First-principles data

1. KSnF3 (potassium tin fluoride) [P21/m]: r²SCAN (remark: doubtful: two programs disagree under PBEsol) c lattice constant 7.741 Å
2. Li3F2Cl [P-3m1]: AM05 theoretical Eg^dir 4.620 eV
3. CoGe [Pnma], -3% biaxial strain in the (010) plane: r2SCAN+rVV10+SOC theoretical energy band gap 0.00 eV; vs measured: unstrained CoGe (P213): band gap 0 eV (metallic, no gap)
4. Zn5SeTe4 [R3m]: Stillinger-Weber (force field) mean atomic volume 27.2 Å³ per atom
5. CsLiSO4 [F-43m]: RPA@r2SCAN formation energy per atom -2.07 eV per atom
6. intermetallic Pd3Cu5 [Cmmm], under uniaxial strain of +2.4% in the [001] direction, other dimensions fixed: r²SCAN electronic density of states near the Fermi level (within about 0.2 eV) 0.381 states/eV per atom, E_strain 4.867 meV/atom, uniaxial stress (tension positive) 4.943 GPa
7. intermetallic BaAl5 [P6/mmm]: PBEsol lowest zone-center optical phonon frequency (negative if imaginary) 89.83 1/cm, basal-plane ρe-ph at 300 K 16.17 micro-ohm cm, c-axis electron-phonon resistivity at 300 K 74.22 micro-ohm cm, electron-phonon coupling parameter 0.713, electronic mean free path at T = 300 K 6.307 nm
8. GaB4As3PSb [P1]: r2SCAN+rVV10+SOC formation energy per atom -0.07 eV per atom
9. ordered ThNBr0.25Cl0.75 [I4mm]: PBEsol K0 87 GPa
10. MgTa2O6 (magnesium tantalum oxide) [Amm2]: PBEsol (remark: without LO-TO splitting) maximum zone-center phonon frequency (no LO-TO splitting) 963 1/cm
11. AlV4C2P [P-6m2]: r2SCAN+D3(BJ)-ATM mean atomic volume 11.3 Å³ per atom
12. MgLu2HfO6 (magnesium lutetium hafnium oxide) [R-3]: r2SCAN-L theoretical energy band gap 4.57 eV
13. intermetallic TaPt3 [Fmmm]: PBEsol mean atomic volume 15.4 Å³ per atom; vs measured: TaPt3 (Pmmn): volume 15.39 Å³/atom (diffraction)
14. BaPt4Cd [F-43m], -1% biaxial strain in the (001) plane: r²SCAN lowest zone-center optical phonon frequency (negative if imaginary) 58.49 1/cm
15. Ti3Ru3BP2 [P-62m]: PBEsol lowest zone-center optical phonon frequency (negative if imaginary) 132.3 1/cm
16. 4H(a)-TaSe2, -3% biaxial (0001) strain at constant perpendicular cell length: r2SCAN+D3(BJ) mean NN distance 2.567 Å, smallest first-neighbour distance of selenium 2.565 Å, distance from Se to its farthest first-shell neighbor 2.570 Å